Q: What does r2SCAN give for Cr47GeC48 [#189] (nonmagnetic calculation)?
A: The density is 6.50 g/cm³, the cohesive energy is 5.42 eV/atom and the states at Fermi level is 0.383 per eV per atom.

Task: estimate the r²SCANh result for GaZr3N2 [P63/mmc].
Answer: density 7.03 g/cm³ and energy above competing phases 72 meV/atom

Task: estimate the r²SCAN+U result for Li4Ti7O16 (lithium titanium oxide) [#58].
Answer: density 3.55 g/cm³ and energy above competing phases 17 meV/atom

Q: What does HSEsol give for TiO(SO4) [#62]?
A: The calculated least direct gap is 3.78 eV, the density is 2.83 g/cm³ and the energy above competing phases is -38 meV/atom.
Measurements on TiO(SO4) (phase not stated) find a density of 2.96 g/cm³.

Q: What does r2SCAN give for intermetallic CaPtGa [#62]?
A: The shear modulus is 26 GPa and the Young's modulus is 70 GPa.

Task: estimate the r2SCAN result for Sn2SiO6 [#15].
Answer: volume 17 Å³/atom

Q: What does r2SCAN give for SrBiFeTiO6 [#146]?
A: The largest atomic moment is 3.86 μB, the magnetisation is 0.00 T and the lead of parallel spins over the best other order is -21 meV per magnetic atom.

Task: estimate the PBEsol result for Sc2BiTe [Pbcm].
Answer: volume 26 Å³/atom

Task: estimate the r2SCAN result for KNaMg3O4 (potassium sodium magnesium oxide) [#2].
Answer: bulk modulus 82 GPa

Task: estimate the a fit to the RPA's screening (on r²SCAN's bands) result for monoclinic TiBr4.
Answer: inverse range of the screening 1.17 Å⁻¹

Task: estimate the r²SCAN+D4 result for Ge4Se9 [#29].
Answer: formation energy -0.3 eV/atom

Q: What does r2SCAN give for a (113)-oriented surface of Y2Bi2O7 (yttrium bismuth oxide) [#4] (remark: may be polar)?
A: The surface energy is 0.8 J/m2.

Task: estimate the PET-MAD, on structures that it relaxed and DFT didn't result for a (0001)-oriented surface of intermetallic Li2Sm2Zn15 [#166] (remark: on the SmZn3 side of (0001), next to Sm and Zn).
Answer: barrier to splitting gaseous N2 by a learned potential, which relaxed the structures 0.79 eV, barrier to splitting adsorbed N2 by a learned potential, which relaxed the structures 1.24 eV, transition-state energy for splitting N2 by a learned potential, which relaxed the structures 0.789 eV and energy of N2's fragments side by side by a learned potential, which relaxed the structures -0.37 eV

Q: What does r2SCAN give for a (311)-oriented surface of Cs2ZrO3 (cesium zirconium oxide) [#63]?
A: The surface energy is 0.4 J/m2.

Q: What does G0W0@r²SCAN (with r²SCAN's spin-orbit coupling added) give for Hf3SnO8 (hafnium tin oxide) [#121]?
A: The calculated least direct gap by G0W0 with spin-orbit coupling is 6.01 eV and the calculated excess of the least direct gap over the band gap by G0W0 with spin-orbit coupling is 0.12 eV.

Task: estimate the r2SCAN result for modified-fluorite RuO2.
Answer: formation energy -1.1 eV/atom
When RuO2 (tetragonal, P42/mnm) is measured, the formation enthalpy is -306 kJ/mol (298 K).

Task: estimate the r2SCAN result for ZB InP.
Answer: calculated band gap 1.0 eV
Experimentally, it has a band gap of 1.35 eV (sphalerite, at Γ).

Q: What does HSE06 give for CdZr6N4 [Cmcm]?
A: The calculated band gap is 0.0 eV.

Q: What does r2SCAN give for the (01-11) surface of alpha-Ta2C [P-3m1]?
A: The adsorption energy of H by r2SCAN is -1.47 eV.

Q: What does r2SCAN give for MgAuO2 (magnesium gold oxide) [#65]?
A: The formation energy is -1.5 eV/atom.

Q: What does r2SCAN give for ErNiSi2 (erbium nickel silicide) [#63]?
A: The bulk modulus is 136 GPa.

Task: estimate the r2SCAN result for CaCu2Ga2 [P4/nmm].
Answer: net magnetic moment 0.0 μB/atom

Q: What does PBE0 give for Sr3CaMg8(PO4)8 [#147]?
A: The calculated least direct gap is 7.51 eV, the density is 2.91 g/cm³ and the energy above competing phases is 8 meV/atom.

Q: What does r2SCAN give for a (101)-oriented surface of Li3Cu2O4 (lithium copper oxide) [#12]?
A: The work function is 3.8 eV.

Q: What does r2SCAN give for a dilute Rh solute in TaNb8 [I4/mmm]?
A: The heat of solution of Rh is -1.42 eV, the heat of solution of Rh at saturation is 0.19 eV and the change of volume by one atom of Rh is -5.8 Å³.

Task: estimate the G0W0@r²SCAN result for α-Hf2O(PO4)2 [C2/m].
Answer: calculated band gap by G0W0 8.08 eV

Q: What does r²SCANh give for CaNb2O4 (calcium niobium oxide) [#57]?
A: The volume is 12 Å³/atom.
When it is measured, the volume is 12.55 Å³/atom (diffraction).

Q: What does r2SCAN give for intermetallic U2Ir3Al [#166]?
A: The volume is 17 Å³/atom.

Q: What does RPBE give for a (011)-oriented surface of intermetallic TaSn2 [#70]?
A: The adsorption energy of O by RPBE is -1.36 eV.

Q: What does r²SCAN+rVV10 give for HgZn4S5 [I-4]?
A: The formation energy is -0.8 eV/atom.

Task: estimate the r2SCAN result for HfCuSi (hafnium copper silicide) [#62].
Answer: shear modulus 95 GPa and Young's modulus 239 GPa

Task: estimate the r²SCAN+rVV10 result for tetragonal LaC2.
Answer: bulk modulus 100 GPa
Experiment gives it a bulk modulus of 76.3 GPa (tetragonal CaC2-type, 300 K, synchrotron powder XRD in diamond anvil cell).